DFT results

1. GaAl2 (I4/mmm), at 7.5 GPa: PET-OMAD-S (machine-learned potential) (remark: without LO-TO splitting) highest zone-center phonon frequency 327 cm⁻¹
2. SnPbPSb (#160): PET-MAD-S 1.6+D3(BJ) (machine-learned potential) (remark: without LO-TO splitting) highest zone-center phonon frequency 360 cm⁻¹
3. strontium aluminum zirconium oxide SrAl₂ZrO₆ (#155): PET-OMat-S (machine-learned potential) (remark: without LO-TO splitting) highest zone-center phonon frequency 757 cm⁻¹
4. ZnSiN2 (R3m): PET-OMAD-S+D3(BJ) (machine-learned potential) (remark: without LO-TO splitting) highest zone-center phonon frequency 1028 cm⁻¹
5. lithium zirconium molybdenum oxide Li₂ZrMoO₆ (#146): PBE (remark: without LO-TO splitting) highest zone-center phonon frequency 837 cm⁻¹
6. tantalum niobium phosphide TaNb₂P₃ (#71): MACE-MPA-0 (machine-learned potential) (remark: without LO-TO splitting) highest zone-center phonon frequency 331 cm⁻¹
7. Ti-Ta-W compound TiTaW₆ (#47): PET-MAD-S 1.6 (machine-learned potential) (remark: without LO-TO splitting) highest zone-center phonon frequency 262 cm⁻¹
8. Pt₂Pd₃Ge₂V₃ (#156): PET-OMat-S (machine-learned potential) (remark: without LO-TO splitting) highest zone-center phonon frequency 270 cm⁻¹
9. GaB2N2Sb (P3m1): PET-OMat-S (machine-learned potential) (remark: without LO-TO splitting) highest zone-center phonon frequency 936 cm⁻¹
10. hafnium niobium nitride HfNbN₂ (#59): PET-OMat-S (machine-learned potential) (remark: without LO-TO splitting) highest zone-center phonon frequency 641 cm⁻¹
11. tungsten gallium boride WGa₂B₂ (#44): MACE-MPA-0 (machine-learned potential) (remark: without LO-TO splitting) highest zone-center phonon frequency 684 cm⁻¹
12. zinc indium gallium telluride ZnInGaTe₄ (#5): PBEsol (remark: doubtful: it relaxed to a cell whose proportions differ from the given one's by over 8%; without LO-TO splitting) highest zone-center phonon frequency 208 cm⁻¹
13. copper indium aluminum sulfide Cu₂InAlS₄ (#164): PBEsol (remark: without LO-TO splitting) highest zone-center phonon frequency 457 cm⁻¹
14. calcium scandium niobium oxide Ca₂ScNbO₆ (#123): PBE (remark: without LO-TO splitting) highest zone-center phonon frequency 787 cm⁻¹
15. titanium nitride TiN: PBE (remark: without LO-TO splitting) highest zone-center phonon frequency 507 cm⁻¹
16. ordered Sn₀.₁₂₅Ge₀.₈₇₅ (#25): GFN1-xTB (tight binding) (remark: without LO-TO splitting) highest zone-center phonon frequency 238 cm⁻¹ [expt.: Sn0.125Ge0.875 (alloy, diamond cubic, biaxially strained, Fd-3m): highest zone-centre phonon = 291.1 cm⁻¹ (film, 300 K, Raman spectroscopy)]
17. cubic antiperovskite Na₃OCl, biaxially strained by -2% in the (111) plane: PBEsol (remark: without LO-TO splitting) highest zone-center phonon frequency 434 cm⁻¹
18. scandium magnesium tantalum oxide ScMg₂TaO₆ (#225): PBE (remark: without LO-TO splitting) highest zone-center phonon frequency 919 cm⁻¹
19. iridium oxide IrO₂ (#136): PBE (remark: without LO-TO splitting) highest zone-center phonon frequency 711 cm⁻¹ [expt.: highest zone-centre phonon = 752 cm⁻¹ (rutile, Raman scattering)]
20. Hf4Zr2SiGeO16 (P-4m2): MACE-MPA-0+D3(BJ) (machine-learned potential) (remark: without LO-TO splitting) highest zone-center phonon frequency 930 cm⁻¹
21. Li-Pd compound Li₂Pd (#191): PET-OMat-S (machine-learned potential) (remark: without LO-TO splitting) highest zone-center phonon frequency 469 cm⁻¹
22. 2H graphite (C), biaxially strained by +0.5% in the (0001) plane: GFN1-xTB (tight binding) (remark: without LO-TO splitting) highest zone-center phonon frequency 1474 cm⁻¹ [expt.: unstrained C (hexagonal graphite, P63/mmc): highest zone-centre phonon = 1588 cm⁻¹ (298 K, E1u mode, infrared-active, infrared reflectance)]
23. lead fluoride PbF₂ (#225), at 2.5 gigapascals: PBE+D3(BJ) (remark: without LO-TO splitting) highest zone-center phonon frequency 261 cm⁻¹ [expt.: PbF2 (Fm-3m) at ambient pressure: highest zone-centre phonon = 257 cm⁻¹ (300 K, Raman scattering)]
24. SrTiO3 (P4mm), +1.6% biaxial strain in the (001) plane: MACE-MPA-0 (machine-learned potential) (remark: doubtful: the cell's symmetry or starting geometry may have kept it from a lower structure; without LO-TO splitting) highest zone-center phonon frequency 501 cm⁻¹ [expt.: unstrained SrTiO3 (cubic perovskite, Pm-3m): highest zone-centre phonon = 546 cm⁻¹ (earlier experimental reports)]